Calculated properties

With r2SCAN meta-GGA, we obtain for monoclinic B2O3 (C2, #5) an average volume per atom of 68 Å3/atom. As measured, B2O3 (P3121) has a volume of 9.05 Å³/atom (diffraction).
With r2SCAN meta-GGA, we obtain for cubic Sc6Ni16P7 (Fm-3m, #225) a total magnetic moment per atom of 0.0 μ_B/atom.
With DFT (PBEsol), we obtain for K6Si2O7 (R-3) an average volume per atom of 18 Å3/atom. As measured, K6Si2O7 (P21/c) has a volume of 17.05 Å³/atom (diffraction).
Calculations on monoclinic InGaTe2 (C2/m, #12) with r²SCANh yield an average volume per atom of 34 Å3/atom.
Calculations on cubic Tl2BrCl (Fm-3m, #225) with r2SCAN meta-GGA yield an enthalpy of formation of -1.1 eV per atom.
With HSEsol, we obtain for orthorhombic In4IBr3 (Pmm2, #25) an enthalpy of formation of -0.6 eV per atom.
With G0W0 with the Bethe-Salpeter equation (from r²SCAN), we obtain for tetragonal K2ZrWN4 (I-4, #82) a calculated G0W0+BSE optical gap of 3.30 eV, a lowest G₀W₀-BSE excitation energy at Q = 0 of 3.34 eV and a calculated electron–hole binding energy counted in the optical gap E_opt of 0.39 eV.
With HSE06 hybrid DFT, we obtain for orthorhombic RbF (Amm2, #38) a calculated VBM–CBM gap of 8.1 eV. In experiments on RbF (Fm-3m), the band gap is 10.3 eV.
Calculations on monoclinic RuOF3 (C2, #5) with a study of an altermagnet's splitting in HSE06 (with r²SCAN's k-mesh correction) (remark: from a coarse k-mesh) yield a HSE06-calculated average altermagnetic (AM) splitting of opposite-spin bands of 0.075 eV.
With r2SCAN meta-GGA, we obtain for tetragonal YCo4B4 (P4_2/nmc, #137) (without spin polarization) a calculated density of 7.12 g/cc, a cohesive energy of 5.72 eV per atom and a density of states at the Fermi level of 0.612 per eV per atom.
With r²SCAN+rVV10, we obtain for monoclinic Co3Se4O10Cl2 (C2/m, #12) an enthalpy of formation of -1.0 eV per atom.
Calculations on Hf14Sn (R-3) with r2SCAN meta-GGA yield a bulk modulus B of 109 GPa.
With r2SCAN meta-GGA, we obtain for tetragonal AuP (I4_1/acd, #142) a calculated density of 7.55 g/cc, an E_hull (compound itself excluded from the hull) of 110 meV atom⁻¹ and a cohesive energy of 3.45 eV per atom.
With r²SCAN+U, we obtain for K2MnV4O12 (P21/c) a calculated density of 2.87 g/cc and an E_hull (compound itself excluded from the hull) of -8 meV atom⁻¹. In the lab, it shows a density of 2.84 g/cm³ (ronneburgite, single crystal, directly measured).
Calculations on Li4MgNiSn2 (P-4m2) with r2SCAN meta-GGA yield a total magnetic moment per atom of 0.0 μ_B/atom.
With r2SCAN meta-GGA, we obtain for tetragonal BaCaF4 (P4/mmm, #123) a total magnetic moment per atom of 0.0 μ_B/atom.